Computed values

[r2SCAN linear response, Monte Carlo] RbMnCoH6 [Imma], transition: Curie: Curie temperature from linear response = 496 K
[PBEsol] Co2N [Pnnm]: net magnetic moment μ = 0.00 Bohr magnetons per atom
[r2SCAN] LaNi2Al3 [Cmcm]: cell volume per atom = 17.4 Å^3/atom [measured: volume 17.06 Å³/atom (diffraction)]
[r2SCAN] VCuAl [P63/mmc]: ΔHf = -0.21 eV/atom
[r2SCAN+U] FeSiO2(OH)2 [Pm]: theoretical density = 4.14 g/cm3, ΔE vs. competing phases = 106 meV per atom
[r2SCAN+rVV10] Cu3Mn2O4F2 [C2/m]: ΔHf = -1.47 eV/atom
[PBEsol] FeSO4 [Cmcm]: largest site-resolved magnetic moment = 3.32 Bohr magnetons, magnetization = 0.00 T, absolute value of the spin polarization at EF = 0.0 %, ferromagnetic stabilization energy relative to the lowest competing magnetic order = -19 meV per magnetic atom [measured: ordered moment 4.1 μB (CrVO4 type, for Fe)]
[PBEsol] TcMnSi2 [P21] (remark: the magnetic order is undecided): largest site-resolved magnetic moment = 1.21 Bohr magnetons, magnetization = 0.32 T, absolute value of the spin polarization at EF = 22 %, ferromagnetic stabilization energy relative to the lowest competing magnetic order = 2 meV per magnetic atom
[r2SCAN] Zn3H2Cl4 [Fdd2]: cell volume per atom = 24.6 Å^3/atom
[r2SCAN] InN3 [R-3m]: net magnetic moment μ = 0.00 Bohr magnetons per atom
[r2SCAN+U] Rb2AgNiF6 [I4/mmm]: ΔHf = -2.36 eV/atom
[r2SCAN] NaAgF4 [C2/m]: theoretical density = 3.94 g/cm3, ΔE vs. competing phases = 26 meV per atom, cohesive energy (E_coh) = 3.11 eV/atom [measured: NaAgF4 (KBrF4 type, I4/mcm): density 4.23 g/cm³ (powder, X-ray density)]